According to HSE06, monoclinic SnSrN2O8 (space group No. 12) has a formation energy of -0.84 eV/atom.

According to PET-OMat-S (machine-learned potential), tetragonal Ni3CoY2Si4 (space group No. 115) (+1% biaxial strain in the (100) plane) has an energy relative to the unstrained cell of 2.112 meV/atom and a mean in-plane stress, positive in tension of 2.266 GPa.

According to r²SCAN+D3(BJ), 3R-tantalum diselenide (at 2 GPa) has a volume of 21.2 Å³/atom. Experimentally, TaSe2 (P63/mmc) at ambient pressure has a volume of 21.75 Å³/atom (diffraction).

At the PBEsol level, tetragonal Gd2NBi (space group No. 129) (remark: without LO-TO splitting) shows a highest zone-center phonon frequency of 496 cm-1.

According to r2SCAN, AgCuHgGeS4 (space group Ama2) has a density of states within about 0.4 eV of the Fermi level of 0.347 states/eV per atom.

At the PET-OMAD-S (machine-learned potential) level, orthorhombic GaAlPd5Ca (space group No. 65) shows a formation energy of -0.74 eV/atom.

According to r2SCAN, orthorhombic inverse perovskite Ca3SiO (space group No. 62) (-0.5% biaxial strain in the (010) plane) has a volume of 20.7 Å³/atom. Experiment gives unstrained Ca3SiO (Pnma) a volume of 20.98 Å³/atom (diffraction).

At the LDA level, CSe2 (space group Pa-3) (at 1.5 GPa) shows a mean electron effective mass of 1.21 m_e.